First-principles data

trigonal AuGaSeTe (P3m1) by PBE+D3(BJ) -> atomic volume 27.0 Å^3/atom
wolframite-type ScNbO4 (P2/c), -2% biaxial strain in the (001) plane by HSEsol -> theoretical E$_g$ 5.01 eV; vs lab value: ScNbO4 (P2/c): optical gap 4.8 eV (from a fit with excitons, not a Tauc plot, at room temperature, by diffuse reflectance, on a powder)
zinc-blende CdTe, uniaxial strain ∥ [111]: -1% by r²SCAN+SOC -> E(ε) − E(0) 0.549 meV per atom, σ (uniaxial, tension positive) -0.499 GPa
PbSnO3 (I4/m) by PBEsol -> E − E(Pm$\bar{3}$m) 26.87 meV per atom
PbZrO3 (Pm-3m), on the lattice of PbTiO3 by B3LYP -> theoretical E$_g$ 3.99 eV
tetragonal LiAlSn$_2$P$_4$ (I$\bar{4}$), external pressure of 1.5 GPa by HSE06@PBE -> theoretical E$_g$ 1.93 eV
GeI2, sheet by PBE -> theoretical minimum direct band gap 2.535 eV
tetragonal FePd$_2$PtNi$_4$ (P4mm) by PBE -> density 11.29 g/cm³, average nearest-neighbor distance ⟨d$_{NN}$⟩ 2.542 Å, unit-cell edge length a 3.749 Å, c-axis lattice parameter 7.310 Å, average distance from the Pd site to its 12 nearest neighbors 2.690 Å